crystal, symmetry, case, theory, remark, result, expt.
GaIn₃Se₃S, -, "ultrathin sheet, -0.75% biaxial strain in its plane", PBEsol, -, ionization potential 6.1 eV, -
In₂YN₃, "Immm, no. 71", -, PBEsol, doubtful: the gap is so narrow that the bands may be inverted, mean electron effective mass 0.07 electron masses, -
Nb₂Li₁₆N₈O, "R3̄, no. 148", +0.8% biaxial strain in the (0001) plane, HSE06@PBE, -, computed band gap 4.5 eV, -
ZnCdSe₂, "P6₃mc, no. 186", -1.5% biaxial strain in the (0001) plane, PBEsol, -, lattice constant a 4.068 Å; lattice constant c 13.82 Å; density 5.629 g/cm³; mean distance to the nearest neighbour 2.482 Å; shortest distance from Se to its first shell of neighbours 2.434 Å; longest distance from Se to its first shell of neighbours 2.616 Å, -
Mo₃WO₁₂, "Pm, no. 6", +2.4% biaxial strain in the (001) plane, r²SCAN+rVV10, -, lowest optical phonon at the zone centre (negative if imaginary) 51.48 cm⁻¹, -
SnPbSeTe, P21/m, -, PET-OMAD-S (machine-learned potential), -, volume 30 Å³ per atom, -
thallium gallium telluride, -, "ultrathin sheet, -0.75% uniaxial strain in its plane, at right angles to a shortest lattice vector", PBE, doubtful, electron affinity 4.0 eV, -
Sn₂Co₂Th, "P4/nmm, no. 129", no spin, r2SCAN, -, density of states within about 0.2 eV of the Fermi level 1.005 states/eV per atom, -
Ni₃CoGe₂Si₂, "Pm, no. 6", -, PW91, doubtful: it includes the strain energy of another functional's geometry, formation energy -0.4 eV per atom, -
Mg₃SeTe₂, "P3m1, no. 156", -, LDA, -, mean electron effective mass 0.18 electron masses, -
ZnHg₂MgTe₄, "Pmm2, no. 25", -, MACE-MPA-0 (machine-learned potential), -, bulk modulus 36 GPa, -
zinc tin nitride, "P4̄m2, no. 115", -, PBE, -, energy relative to the R3m order -96.89 meV/atom, -
SnGe₃, "P6₃mc, no. 186", +3% uniaxial strain along [0001], GFN1-xTB (tight binding), -, "energy relative to the unstrained cell 6.190 meV/atom; uniaxial stress, positive in tension 2.478 GPa", -
AlTi₂Mo, "Fm3̄m, no. 225", -, EAM (force field), -, shear modulus (Hill average) 36.83 GPa; Young's modulus (Hill average) 100.0 GPa; elastic constant C11 138.7 GPa; elastic constant C12 106.6 GPa; elastic constant C44 63.58 GPa; Poisson's ratio (Hill average) 0.358, -
Hf₂SiN₄, "Fd3̄m, no. 227", -, PBEsol, -, shear modulus (Hill average) 147.2 GPa; Young's modulus (Hill average) 369.4 GPa; elastic constant C11 444.4 GPa; elastic constant C12 154.4 GPa; elastic constant C44 148.7 GPa; Poisson's ratio (Hill average) 0.255, -
orthorhombic Tl-2201, "Cmce, no. 64", -2.4% biaxial strain in the (001) plane, PBE, -, density of states within about 0.4 eV of the Fermi level 0.142 states/eV per atom; energy relative to the unstrained cell 9.130 meV/atom, -
Zn₄MgO₅, "I4̄m2, no. 119", at 7.5 GPa, PBEsol, -, volume 11 Å³ per atom, -
HfTiSi4, Amm2, -, r2SCAN, doubtful: it includes the strain energy of another functional's geometry, formation energy -0.5 eV per atom, -
spinel magnesium orthogermanate, -, +2% biaxial strain in the (110) plane, LDA, -, "energy relative to the unstrained cell 8.486 meV/atom; mean in-plane stress, positive in tension 6.708 GPa", -
zinc blende SiGe, -, +0.5% biaxial strain in the (001) plane, r2SCAN, -, volume 21 Å³ per atom, -
SnGeO₄, "Cmmm, no. 65", -, HSE06@PBE, -, computed smallest direct gap 2.345 eV, -
SnSSe, -, ultrathin sheet, r2SCAN, -, electron affinity 5.2 eV, -
InTe, Fm-3m, -2.4% biaxial strain in the (001) plane, PET-OMat-S (machine-learned potential), -, volume 30 Å³ per atom, unstrained InTe (Fm-3m): volume = 29.22 Å³/atom (diffraction)
VBiC₂, "P6₃mc, no. 186", -, r²SCAN+rVV10, -, computed smallest direct gap 0.828 eV, -